## Ru2Rh3Al5 (P4/mmm, No. 123)
PBEsol results
elastic constant C33: 375.1 GPa
elastic constant C44: 121.6 GPa
Poisson's ratio (Hill average): 0.263
longitudinal speed of sound in a polycrystal: 6.795 km/s
transverse speed of sound in a polycrystal: 3.853 km/s
elastic Debye temperature: 540.8 K

## Sb2Se2Te (R-3m, No. 166), uniaxially strained by -3% along [0001]
PET-OMat-S+D3(BJ) (machine-learned potential) results
volume: 27.8 Å³ per atom
experimental value: unstrained Sb2Se2Te (R3m): volume = 28.79 Å³/atom (diffraction)

## In2GaAl3Sb6 (P31m)
PBEsol results
transverse speed of sound in a polycrystal: 2.268 km/s
elastic Debye temperature: 240.2 K

## Be4Se3O (P-43m), on the lattice of Be4S3O
r²SCAN0+SOC results
calculated smallest direct gap: 3.300 eV